With MACE-MPA-0 (machine-learned potential), we obtain for Hg2Y2Cs2Se5S (Amm2) a shear modulus (VRH average) of 14.33 GPa, a VRH-averaged elastic modulus E of 35.82 GPa, a highest zone-center phonon frequency of the computed cell of 217.9 cm⁻¹, a formation energy referenced to the Cmcm phases of CsYHgSe3 and CsYHgS3 of 6.261 meV per atom, an isotropic Poisson ratio (VRH) of 0.250 and a polycrystalline longitudinal elastic wave velocity v_l of 2.809 km s⁻¹.
Calculations on In6P3SbAs2 (P31m) with GFN1-xTB (tight binding) yield a shear modulus (VRH average) of 17.62 GPa, a VRH-averaged elastic modulus E of 48.09 GPa, a highest zone-center phonon frequency of the computed cell of 326.6 cm⁻¹, an isotropic Poisson ratio (VRH) of 0.364, a hardness (Vickers, empirical estimate) of 2.661 GPa and a polycrystalline longitudinal elastic wave velocity v_l of 3.990 km s⁻¹.
Calculations on Nb5TaN6 (P-6) with MACE-MPA-0 (machine-learned potential) yield a shear modulus (VRH average) of 99.97 GPa, a VRH-averaged elastic modulus E of 272.3 GPa, a highest zone-center phonon frequency of the computed cell of 581.7 cm⁻¹ and a formation energy referenced to the P-62m phases of TaN and NbN of -6.050 meV per atom.
With PET-OMat-S (machine-learned potential), we obtain for fcc Cu a shear modulus (VRH average) of 48.92 GPa, a VRH-averaged elastic modulus E of 131.9 GPa, an elastic stiffness constant C11 of 177.9 GPa, an elastic stiffness constant C12 of 128.9 GPa, an elastic stiffness constant C44 of 77.52 GPa and an isotropic Poisson ratio (VRH) of 0.349. Experimentally, it has a shear modulus of 47 GPa (298 K), a Young's modulus of 117 GPa (bulk material), a C11 of 168.4 GPa (cubic, single crystal, 298 K), a C12 of 121 GPa (fcc, single crystal), a C44 of 75.4 GPa (fcc) and a Poisson's ratio of 0.34 (fcc, 293 K).
With PET-OMAD-S (machine-learned potential), we obtain for CuInTe2 (C2/m) a shear modulus (VRH average) of 24.80 GPa, a VRH-averaged elastic modulus E of 65.65 GPa, an isotropic Poisson ratio (VRH) of 0.324, a polycrystalline longitudinal elastic wave velocity v_l of 3.555 km s⁻¹, a v_t (polycrystal) of 1.815 km s⁻¹ and a Debye temperature Θ_D from the average sound velocity of 210.2 K. Experiment gives CuInTe2 (I-42d) a longitudinal speed of sound of 3.52 km/s (at room temperature, by ultrasonic pulse-echo, on a polycrystal) and a transverse speed of sound of 1.85 km/s (at room temperature, by ultrasonic pulse-echo, on a polycrystal). Experiment gives CuInTe2 (chalcopyrite, I-42d) a Young's modulus of 64 GPa (ultrasound) and a Debye temperature of 195 K (calorimetric, 0 K value, low-temperature specific heat). Experiment gives CuInTe2 (I-42d) a Poisson's ratio of 0.313.
With CHGNet 0.3.0 (machine-learned potential), we obtain for V2ScKCs2O8 (P3m1) a shear modulus (VRH average) of 19.09 GPa, a VRH-averaged elastic modulus E of 50.30 GPa, a highest zone-center phonon frequency of the computed cell of 921.5 cm⁻¹, a formation energy referenced to the P-3m1 phases of Cs3ScV2O8 and K3ScV2O8 of -3.204 meV per atom, an isotropic Poisson ratio (VRH) of 0.318 and a polycrystalline longitudinal elastic wave velocity v_l of 4.327 km s⁻¹.
Calculations on NiFe5 (Cmmm) with SevenNet-0 (machine-learned potential) yield a shear modulus (VRH average) of 51.24 GPa and a VRH-averaged elastic modulus E of 127.3 GPa.
Calculations on zinc-blende CuCl (F-43m) with DFT (PBEsol) yield a shear modulus (VRH average) of 10.16 GPa, a VRH-averaged elastic modulus E of 28.92 GPa, an elastic stiffness constant C11 of 70.00 GPa, an elastic stiffness constant C12 of 58.64 GPa, an elastic stiffness constant C44 of 15.00 GPa and an isotropic Poisson ratio (VRH) of 0.423. When it is measured, the shear modulus is 8.9 GPa, the Young's modulus is 24.8 GPa, the C11 is 45.4 GPa (cubic, single crystal, 298 K), the C12 is 36.2 GPa (sphalerite, 300 K), the C44 is 15.7 GPa (cubic ZnS structure) and the Poisson's ratio is 0.396 (zincblende, Hill average from single-crystal stiffnesses, ultrasonic pulse).
Calculations on Mo3WS6Se2 (Pm) with PET-OMat-S+D3(BJ) (machine-learned potential) yield a shear modulus (VRH average) of 35.52 GPa, a VRH-averaged elastic modulus E of 88.03 GPa and an isotropic Poisson ratio (VRH) of 0.239.
With PET-OMat-S (machine-learned potential), we obtain for CoRuNi3Si10 (Imm2) a shear modulus (VRH average) of 45.27 GPa, a VRH-averaged elastic modulus E of 123.8 GPa, a highest zone-center phonon frequency of the computed cell of 386.3 cm⁻¹, a formation energy referenced to the Immm phases of Co2Ni3Si10 and Ru2Ni3Si10 of 1.720 meV per atom, an isotropic Poisson ratio (VRH) of 0.367 and a polycrystalline longitudinal elastic wave velocity v_l of 6.547 km s⁻¹.
With MACE-MPA-0 (machine-learned potential), we obtain for Y3C2I (P-3m1) a shear modulus (VRH average) of 41.98 GPa, a VRH-averaged elastic modulus E of 106.9 GPa, an elastic stiffness constant C11 of 172.3 GPa, an elastic stiffness constant C12 of 61.22 GPa, an elastic stiffness constant C13 of 34.10 GPa and an elastic stiffness constant C33 of 120.7 GPa.
With Stillinger-Weber (force field), we obtain for ZnHg4CdSe3Te3 (Cm) a shear modulus (VRH average) of 19.08 GPa, a VRH-averaged elastic modulus E of 50.77 GPa, a highest zone-center phonon frequency of the computed cell of 283.6 cm⁻¹, a formation energy referenced to the Cm phases of Cd5ZnSe3Te3 and Hg5ZnSe3Te3 of -5.537 meV per atom, an isotropic Poisson ratio (VRH) of 0.331 and a polycrystalline longitudinal elastic wave velocity v_l of 3.188 km s⁻¹.
Calculations on Al3Mg5 (Amm2) with MEAM (force field) yield a shear modulus (VRH average) of 20.43 GPa, a VRH-averaged elastic modulus E of 53.50 GPa, a highest zone-center phonon frequency of the computed cell of 304.9 cm⁻¹, a mixing enthalpy (reference states: Mg and Al, both in space group P63/mmc) of -1.684 meV per atom, an isotropic Poisson ratio (VRH) of 0.309 and a polycrystalline longitudinal elastic wave velocity v_l of 6.033 km s⁻¹.
Calculations on Co6PdPtSi8 (R3) with GFN1-xTB (tight binding) yield a shear modulus (VRH average) of 53.66 GPa, a VRH-averaged elastic modulus E of 144.6 GPa, an elastic stiffness constant C11 of 235.9 GPa, an elastic stiffness constant C12 of 131.8 GPa, an elastic stiffness constant C13 of 121.7 GPa and an elastic stiffness constant C33 of 201.6 GPa.
With MACE-MPA-0 (machine-learned potential), we obtain for AgNa2LiO2 (C2/c) a shear modulus (VRH average) of 10.31 GPa, a VRH-averaged elastic modulus E of 28.61 GPa, a highest zone-center phonon frequency of the computed cell of 512.0 cm⁻¹, an isotropic Poisson ratio (VRH) of 0.388, a polycrystalline longitudinal elastic wave velocity v_l of 4.022 km s⁻¹ and a v_t (polycrystal) of 1.724 km s⁻¹.
Calculations on Sc4MgZnO8 (F-43m) with rigid-ion Morse (force field) yield a shear modulus (VRH average) of 72.80 GPa, a VRH-averaged elastic modulus E of 190.1 GPa, a highest zone-center phonon frequency of the computed cell of 740.3 cm⁻¹, an isotropic Poisson ratio (VRH) of 0.305, a polycrystalline longitudinal elastic wave velocity v_l of 8.109 km s⁻¹ and a v_t (polycrystal) of 4.291 km s⁻¹.
With SevenNet-0 (machine-learned potential), we obtain for SnTiSe4O12 (P-1) a shear modulus (VRH average) of 15.16 GPa, a VRH-averaged elastic modulus E of 38.80 GPa, a highest zone-center phonon frequency of the computed cell of 851.7 cm⁻¹ and a formation energy referenced to the P21/c phases of SnSe2O6 and TiSe2O6 of -0.487 meV per atom.
Calculations on In8N2SbPAs4 (P1) with PET-MAD-S 1.6 (machine-learned potential) yield a shear modulus (VRH average) of 25.96 GPa, a VRH-averaged elastic modulus E of 68.58 GPa, a highest zone-center phonon frequency of the computed cell of 464.8 cm⁻¹ and a formation energy referenced to the Cm phases of In4NPAs2 and In4NSbAs2 of 4.876 meV per atom.
With PET-OMAD-S (machine-learned potential), we obtain for AgIrSi2 (Pmn21) a shear modulus (VRH average) of 59.96 GPa and a VRH-averaged elastic modulus E of 160.7 GPa.
With MACE-MPA-0 (machine-learned potential), we obtain for K4SeS4 (P-43m) a shear modulus (VRH average) of 7.25 GPa, a VRH-averaged elastic modulus E of 19.04 GPa, an elastic stiffness constant C11 of 31.78 GPa, an elastic stiffness constant C12 of 9.61 GPa, an elastic stiffness constant C44 of 5.42 GPa and a highest zone-center phonon frequency of the computed cell of 286.1 cm⁻¹.
With EAM (force field), we obtain for Al4Ni3 (C2/m) a shear modulus (VRH average) of 42.04 GPa and a VRH-averaged elastic modulus E of 114.2 GPa.
With DFT-LDA, we obtain for Pb2TeS (P4/mmm) (remark: doubtful) a shear modulus (VRH average) of 32.47 GPa, a VRH-averaged elastic modulus E of 81.66 GPa, an isotropic Poisson ratio (VRH) of 0.258, a polycrystalline longitudinal elastic wave velocity v_l of 3.447 km s⁻¹, a v_t (polycrystal) of 1.970 km s⁻¹ and a Debye temperature Θ_D from the average sound velocity of 213.4 K.
With PET-OMat-S (machine-learned potential), we obtain for Bi2Sb2Se3Te3 (Cm) a shear modulus (VRH average) of 9.13 GPa, a VRH-averaged elastic modulus E of 22.55 GPa, an isotropic Poisson ratio (VRH) of 0.235, a polycrystalline longitudinal elastic wave velocity v_l of 2.037 km s⁻¹, a v_t (polycrystal) of 1.199 km s⁻¹ and a Debye temperature Θ_D from the average sound velocity of 122.7 K.
Calculations on WGeSi (I4mm) with PET-MAD-S 1.6 (machine-learned potential) yield a shear modulus (VRH average) of 152.7 GPa, a VRH-averaged elastic modulus E of 360.9 GPa, an elastic stiffness constant C11 of 348.6 GPa, an elastic stiffness constant C12 of 106.5 GPa, an elastic stiffness constant C13 of 94.86 GPa and an elastic stiffness constant C33 of 412.5 GPa.
Calculations on AlGaAsSb (R3m) with SevenNet-0 (machine-learned potential) yield a shear modulus (VRH average) of 20.16 GPa, a VRH-averaged elastic modulus E of 53.19 GPa, an elastic stiffness constant C11 of 75.45 GPa, an elastic stiffness constant C12 of 34.95 GPa, an elastic stiffness constant C13 of 33.63 GPa and an elastic stiffness constant C33 of 87.37 GPa.
Calculations on GaMg2AgSe4 (Pmn21) with PET-MAD-S 1.6 (machine-learned potential) yield a shear modulus (VRH average) of 17.52 GPa, a VRH-averaged elastic modulus E of 47.02 GPa, a highest zone-center phonon frequency of the computed cell of 300.1 cm⁻¹, an isotropic Poisson ratio (VRH) of 0.342, a polycrystalline longitudinal elastic wave velocity v_l of 4.080 km s⁻¹ and a v_t (polycrystal) of 1.999 km s⁻¹.
With SevenNet-l3i5 (machine-learned potential), we obtain for Co2MoTi2Si3 (Cmcm) a shear modulus (VRH average) of 73.51 GPa, a VRH-averaged elastic modulus E of 196.1 GPa, a highest zone-center phonon frequency of the computed cell of 492.0 cm⁻¹ and a formation energy referenced to the Cmcm phases of Ti3Co2Si3 and Mo3Co2Si3 of -59.71 meV per atom.
Calculations on SnGe2O6 (C2) with DFT-LDA yield a shear modulus (VRH average) of 16.67 GPa, a VRH-averaged elastic modulus E of 43.46 GPa, a highest zone-center phonon frequency of the computed cell of 871.2 cm⁻¹, an isotropic Poisson ratio (VRH) of 0.304, a polycrystalline longitudinal elastic wave velocity v_l of 3.496 km s⁻¹ and a v_t (polycrystal) of 1.856 km s⁻¹.
Calculations on Al3GaAs4 (P-43m) with PET-OMAD-S (machine-learned potential) yield a shear modulus (VRH average) of 36.61 GPa, a VRH-averaged elastic modulus E of 92.76 GPa, an elastic stiffness constant C11 of 98.68 GPa, an elastic stiffness constant C12 of 50.10 GPa and an elastic stiffness constant C44 of 48.21 GPa.
Calculations on PdSeS (Pca21) with DFT (PBEsol) (remark: doubtful) yield a shear modulus (VRH average) of 23.50 GPa, a VRH-averaged elastic modulus E of 60.24 GPa, an isotropic Poisson ratio (VRH) of 0.282, a polycrystalline longitudinal elastic wave velocity v_l of 3.553 km s⁻¹, a v_t (polycrystal) of 1.958 km s⁻¹ and a Debye temperature Θ_D from the average sound velocity of 240.8 K.
Calculations on W3S3TeSe2 (Cm) with PET-OMAD-S+D3(BJ) (machine-learned potential) yield a shear modulus (VRH average) of 54.54 GPa, a VRH-averaged elastic modulus E of 133.9 GPa and an isotropic Poisson ratio (VRH) of 0.227.
With PET-OMat-S (machine-learned potential), we obtain for Ba4KCsAs2Br4 (Imm2) a shear modulus (VRH average) of 9.99 GPa, a VRH-averaged elastic modulus E of 25.73 GPa, a highest zone-center phonon frequency of the computed cell of 171.8 cm⁻¹ and a formation energy referenced to the P-6m2 phases of CsBa2AsBr2 and KBa2AsBr2 of 2.071 meV per atom.